Relaxed structures from a DFT study of F on N's site in BN (P63/mmc)

They can include metastable forms and reference structures, such as a clean host or a free molecule. Learned potentials proposed many of the starting structures, and made any amorphous part.

A periodic cell (B48FN47, charge +1, atomic moments summing to 0.6 μB), relaxed in r2SCAN+rVV10 with forces of up to 0.29 eV/Å left:
96
Lattice="3.7508 -6.4965 6.5286 -7.5016 0 6.5286 -5.001 -8.662 0" pbc="T T T"
B -3.749 -9.39 1.6
N -6.252 -7.946 1.608
N -3.75 -7.945 1.611
B -5.001 -7.221 1.609
B -2.498 -7.221 1.61
N -5.002 -5.779 1.621
N -2.5 -5.779 1.618
B -3.75 -5.057 1.614
B -1.249 -5.056 1.633
N -3.752 -3.614 1.614
N -1.25 -3.613 1.617
B -2.501 -2.893 1.603
B 0.001 -2.892 1.622
N -2.502 -1.449 1.596
N 0.001 -1.448 1.602
B -1.251 -0.729 1.591
B -6.336 -8.028 4.613
B -3.66 -8.04 4.632
N -6.239 -9.409 4.745
N -7.469 -7.206 4.73
B -7.516 -10.117 4.804
B -5.001 -10.149 4.79
B -2.48 -10.133 4.844
N -8.744 -9.374 4.816
N -3.757 -9.418 4.771
N -1.253 -9.386 4.85
B -8.75 -7.935 4.8
B -1.249 -7.948 4.826
N -2.529 -7.217 4.751
N -2.497 -2.887 4.841
B -3.745 -12.287 4.896
N -5.002 -11.57 4.869
N -2.497 -11.562 4.893
N -0.01 -7.223 4.883
B -7.498 -5.758 4.861
B -2.506 -5.769 4.869
B -0.001 -5.782 4.891
N -1.259 -5.064 4.884
N 1.249 -5.061 4.913
B -6.255 -3.575 4.888
B -3.752 -3.584 4.875
B -1.255 -3.621 4.871
N -4.999 -2.871 4.875
B -5.001 -1.428 4.86
N -6.255 -5.027 4.962
N -3.748 -5.033 4.96
B -5.003 -5.621 5.196
F -5.005 -6.908 5.794
B -3.753 -13.718 8.129
N -3.751 -12.275 8.144
N -10.001 -10.109 8.144
B -0.002 -7.223 8.134
N -0.001 -5.779 8.134
N -6.251 -12.275 8.153
B -7.5 -11.552 8.166
B -5.001 -11.552 8.153
B -2.501 -11.553 8.15
N -7.5 -10.109 8.158
N -5.001 -10.109 8.179
N -2.502 -10.11 8.167
B -8.749 -9.387 8.151
B -6.25 -9.385 8.2
B -3.751 -9.385 8.204
B -1.251 -9.388 8.156
N -8.75 -7.943 8.155
N -1.252 -7.944 8.159
B -7.499 -7.222 8.21
B -2.502 -7.223 8.213
N -7.5 -5.778 8.206
N -2.502 -5.779 8.204
B -6.251 -5.054 8.25
B -1.252 -5.057 8.16
N -6.251 -3.611 8.193
N -3.75 -3.611 8.194
B -4.999 -2.89 8.179
N -6.251 -7.943 8.257
N -3.751 -7.943 8.259
B -5.001 -7.22 8.294
N -5.001 -5.773 8.311
B -3.75 -5.054 8.25
B -7.496 -14.433 11.422
N -8.746 -13.716 11.446
N -6.238 -13.711 11.393
B -8.742 -12.278 11.433
B -6.245 -12.269 11.404
N -7.494 -11.55 11.422
N -4.991 -11.546 11.405
B -7.496 -10.109 11.415
B -4.999 -10.098 11.422
N -6.251 -9.384 11.43
N -3.752 -9.372 11.409
B -6.253 -7.942 11.431
B -3.753 -7.929 11.424
N -5.004 -7.217 11.445
N -2.497 -7.212 11.416
B -4.998 -5.777 11.445
